Compound & Symmetry & Case & Theory & Remark & Result & experimental value \\
\hline
TaFe₂ & Fd3̄m & - & PBEsol & - & atomic volume 13 Å³ per atom & - \\
LaFCl₂ & P6₃/mmc & - & DD-PBE0 & - & calculated smallest valence-to-conduction band gap at the same k-point 7.267 eV & - \\
Ge₄Si₅C₃ & Pm & at a pressure of 4 GPa & r2SCAN & - & a 6.120 Å; cell length b 3.529 Å; lattice parameter c 8.606 Å; crystallographic density D_x 4.172 g cm⁻³; average nearest-neighbor distance ⟨d_NN⟩ 2.028 Å; shortest center-to-vertex distance in the C coordination polyhedron 1.894 Å & - \\
Sc₂TiCu & P4/mmm & -1.5% axial strain in the [001] direction & r2SCAN & - & a 3.130 Å; lattice parameter c 7.687 Å; crystallographic density D_x 4.438 g cm⁻³; average nearest-neighbor distance ⟨d_NN⟩ 2.873 Å; shortest center-to-vertex distance in the Sc coordination polyhedron 2.812 Å; maximum first-shell bond length around scandium 3.130 Å & - \\
HgCd3TeSe3 & R3m & - & HSE06 & - & crystallographic density D_x 6.112 g cm⁻³; average nearest-neighbor distance ⟨d_NN⟩ 2.691 Å; a 8.854 Å; lattice parameter c 10.83 Å; mean Hg-site bond distance (CN = 4) 2.722 Å & - \\
Eu₃SnZnTe₅ & R3m & - & HSE06 & - & maximum site-projected spin moment 6.968 Bohr magnetons & - \\
NaCl & - & (110) in-plane biaxial strain of +0.75% & PBEsol & - & atomic volume 22 Å³ per atom & unstrained NaCl (Fm-3m): volume 22.43 Å³/atom (diffraction) \\
AcLaTl₂Te₃Se & C2/m & - & PBE0 & - & calculated electronic band gap 2.5 eV & - \\
IrAl₈ & I4/mmm & - & HSE06 & - & calculated electronic band gap 0.0 eV & - \\
P₂SeS₂O₂ & C2/c & - & r²SCAN+rVV10 & - & density of states within about 0.4 eV of the Fermi energy 0.207 states/eV per atom & - \\
ordered Ta₀.₆₂₅Nb₀.₃₇₅ & P4/mmm & - & PBEsol & - & enthalpy of formation 0.0 eV per atom & - \\
RbLiWO₄ & P6₃ & at the lattice parameters of RbLiCrO₄ & PET-OMat-S (machine-learned potential) & - & elastic constant C44 13.63 GPa; Voigt-Reuss-Hill Poisson ratio ν_VRH 0.361; longitudinal sound speed in the polycrystalline material 3.558 km s⁻¹; isotropic aggregate V_S 1.658 km s⁻¹; elastic-constant Debye temperature T_D 215.2 K & - \\
W₂Mn₃Au & P6₃/mmc & - & r2SCAN & doubtful & enthalpy of formation 0.4 eV per atom & - \\
Ca₂Zn₄AlSi₃ & C222 & - & SG4 & - & atomic volume 18 Å³ per atom & - \\
TiCo₂IrSi₅ & P3m1 & (0001)-plane biaxial strain: +1%, cell clamped out of plane & rSCAN & - & density of states within about 0.2 eV of the Fermi energy 0.491 states/eV per atom & - \\
Ni₂C & P4₂/mnm & - & r2SCAN & - & crystallographic density D_x 7.537 g cm⁻³; average nearest-neighbor distance ⟨d_NN⟩ 1.899 Å; a 4.436 Å; lattice parameter c 2.898 Å; mean C-site bond distance (CN = 6) 1.902 Å & - \\
MoCu₃S₄ & P4̄3m & at the lattice parameters of MoCu₃Se₄ & PBEsol+SOC & - & density of states within about 0.2 eV of the Fermi energy 0.581 states/eV per atom; maximum site-projected spin moment 0.642 Bohr magnetons; highest atom-resolved orbital moment m_L in absolute value 0.046 Bohr magnetons & - \\
CaCdAs & C2/m & - & SevenNet-l3i5+D3(BJ) (machine-learned potential) & - & atomic volume 25 Å³ per atom & - \\
YAsS & Pnma & - & PET-OMAD-S (machine-learned potential) & - & atomic volume 20 Å³ per atom & - \\
MgBeSi₂As₄ & I4̄ & (001) in-plane biaxial strain of -3% & MACE-MPA-0 (machine-learned potential) & - & atomic volume 21 Å³ per atom & - \\
Ag₂BaNb₂O₇ & I4/mmm & - & PBEsol & - & atomic volume 14 Å³ per atom & - \\
MgMnAu₂ & Fm3̄m & - & PBEsol & - & bulk modulus 115 GPa & - \\
FePt2Pd6 & C2/m & +4.5% shear strain between [001] and [010] & PBEsol+SOC & - & total magnetic moment per atom 0.5 Bohr magnetons per atom & - \\
YIrGe₂ & Cmcm & - & HSE06 & - & density of states within about 0.2 eV of the Fermi energy 0.342 states/eV per atom & - \\